DFT results

CaY11Rh6Pt30 (P-3m1) | r2SCAN | shear modulus: 78 GPa | Young's modulus: 204 GPa
MgBe2F6 (C2) | r2SCAN | shear modulus: 8 GPa | Young's modulus: 20 GPa
Pd2Pt3Hg2Bi4 (R-3m, rhombohedral) | r2SCAN | shear modulus: 22 GPa | Young's modulus: 61 GPa
CsInC4 (P6/mmm, hexagonal) | r2SCAN | shear modulus: 37 GPa | Young's modulus: 91 GPa
ZrTe2O8 (C2/m, monoclinic) | r2SCAN | shear modulus: 75 GPa | Young's modulus: 187 GPa
CsC4Bi2Se (P2/m, monoclinic) | r2SCAN | shear modulus: 25 GPa | Young's modulus: 63 GPa
Y3N5 (P4/mmm) | r2SCAN | shear modulus: 32 GPa | Young's modulus: 86 GPa
Ba2Al3O6 (I-43m) | r2SCAN | shear modulus: 41 GPa | Young's modulus: 98 GPa
Mg9PdSi10P20 (P1, triclinic) | r2SCAN | shear modulus: 34 GPa | Young's modulus: 87 GPa
Zr4PtC3 (P63/mmc) | r2SCAN | shear modulus: 112 GPa | Young's modulus: 283 GPa
YFe11B (P4/nmm, tetragonal) | r2SCAN | shear modulus: 51 GPa | Young's modulus: 137 GPa
GaAl2Se3 (C2/c, monoclinic) | r²SCAN+D4 | shear modulus: 18 GPa | Young's modulus: 44 GPa
Hf7RuO16 (P1, triclinic) | r2SCAN | shear modulus: 100 GPa | Young's modulus: 249 GPa
BaSr3O4 (Pm-3m) | r2SCAN | shear modulus: 52 GPa | Young's modulus: 130 GPa
Rb2Rh4SiAs3 (P-4m2) | r2SCAN | shear modulus: 22 GPa | Young's modulus: 55 GPa
V2Te (Pmmn, orthorhombic) | r2SCAN | shear modulus: 36 GPa | Young's modulus: 93 GPa
Si2ON2 (disilicon dinitride oxide) (Pbcn, orthorhombic) | r2SCAN | shear modulus: 102 GPa | Young's modulus: 243 GPa; vs lab value: Si2ON2 (Cmc21): shear modulus 92 GPa (ceramic, hot-pressed), Young's modulus 216.5 GPa (polycrystal, 100% dense, ultrasonic pulse-echo overlap and resonance)
AlTe (aluminium monotelluride) (P-3m1, trigonal) | r²SCAN+rVV10 | shear modulus: 15 GPa | Young's modulus: 37 GPa
CuBeGePN4 (I-4) | r2SCAN | shear modulus: 128 GPa | Young's modulus: 321 GPa
Nb10O23 (C2/m, monoclinic) | r2SCAN | shear modulus: 58 GPa | Young's modulus: 156 GPa
Ni21Sn2B20 (I4/mmm, tetragonal) | r2SCAN | shear modulus: 91 GPa | Young's modulus: 244 GPa
SnTaO3 (C2, monoclinic) | r2SCAN | shear modulus: 37 GPa | Young's modulus: 95 GPa
Ba2LaAg5Se6 (C2/m, monoclinic) | r²SCAN+rVV10 | shear modulus: 21 GPa | Young's modulus: 55 GPa
Co3Si (Cmcm) | r2SCAN | shear modulus: 110 GPa | Young's modulus: 284 GPa